Calculated properties

According to r²SCAN+D3(BJ), Rb2Sc2F4BrCl3 in I4mm has a cell volume per atom of 23.5 Å³ per atom.
According to DFT-PBEsol, AuNi4 in R-3m, no. 166 (at 8 gigapascals) has a cell volume per atom of 11.6 Å³ per atom.
According to DFT-PBEsol, CoSn4 in Ccce, no. 68 has a cell volume per atom of 21.6 Å³ per atom.
According to hybrid DFT (HSE06), Li3LaBi2 in P-3m1 has a cell volume per atom of 24.2 Å³ per atom. Experimentally, it has a volume of 24.06 Å³/atom (200 K, diffraction).
According to HSE06+D3, 3R-MoS2 in R3m has a cell volume per atom of 17.6 Å³ per atom. As measured, MoS2 (R3m) has a volume of 17.61 Å³/atom (diffraction).
At the DFT (r2SCAN) level, Heusler Co2FeSn in Fm-3m shows a cell volume per atom of 13.2 Å³ per atom.
At the DFT (r2SCAN) level, LiGaSe2 in I-42d shows a cell volume per atom of 23.3 Å³ per atom. As measured, LiGaSe2 (Pna21) has a volume of 22.98 Å³/atom (diffraction).
At the DFT-PBEsol level, Ag3Al6In in P-3m1, no. 164 shows a cell volume per atom of 17.3 Å³ per atom.
According to HISS+SOC, Hg4Se5Zn in I-4, no. 82 has a cell volume per atom of 27.2 Å³ per atom.
At the SOGGA level, Mg2S3TeZn2 in R3m, no. 160 shows a cell volume per atom of 22.8 Å³ per atom.
At the DFT (LDA) level, Ba2LaO6Ta in C2/m, no. 12 (under biaxial strain of -2% in the (001) plane) shows a cell volume per atom of 15.2 Å³ per atom.
According to DFT (LDA), AgGaTe3Zn in Cm, no. 8 has a cell volume per atom of 28.8 Å³ per atom.
According to hybrid DFT (HSE06), AlLa in P21/m, no. 11 has a cell volume per atom of 30.0 Å³ per atom.
At the hybrid DFT (HSE06) level, tantalum phosphide in I41md, no. 109 (under biaxial strain of -1.6% in the (001) plane) shows a cell volume per atom of 15.3 Å³ per atom.
According to DFT (r2SCAN), AsIn6P3Sb2 in P3m1, no. 156 has a cell volume per atom of 29.2 Å³ per atom.
At the DFT (LDA) level, Na2RbSc3Te6 in Cm, no. 8 shows a cell volume per atom of 29.1 Å³ per atom.
At the PET-OMat-S (machine-learned potential) level, AgAl6Ca in P4/mmm, no. 123 shows a cell volume per atom of 20.2 Å³ per atom.
At the MACE-MPA-0 (machine-learned potential) level, Al2O6SnZn in R3, no. 146 shows a cell volume per atom of 10.1 Å³ per atom.
According to SevenNet-0 (machine-learned potential), Ba2Ag5LaSe5S in Cm has a cell volume per atom of 26.7 Å³ per atom.
According to hybrid DFT (HSE06), IrNiP2Y in I-4m2, no. 119 has a cell volume per atom of 14.8 Å³ per atom.
At the DFT (LDA) level, GeMo2 in P-3m1, no. 164 shows a cell volume per atom of 14.9 Å³ per atom.
According to DFT-PBEsol, LuMg2Y3 in P4/mmm, no. 123 has a cell volume per atom of 27.5 Å³ per atom.
At the DFT (r2SCAN) level, BaSrZr2O6 in P-6m2 shows a cell volume per atom of 15.2 Å³ per atom.
At the BEEF-vdW level, Ag2InSnSb2 in R3m (-2.25% uniaxial strain along [0001]) shows a cell volume per atom of 27.3 Å³ per atom.